In experiments on unstrained IrMo (Pmma), the volume is 14.64 Å³/atom (diffraction). When B19 IrMo (Pmma) (under uniaxial strain of +1% in the [010] direction) is calculated with GGA-PBEsol, the atomic volume is 14.6 A^3/atom.
We ran r²SCAN on Al8Bi3P2Sb3 (P3m1) and found that its atomic volume is 28.0 A^3/atom.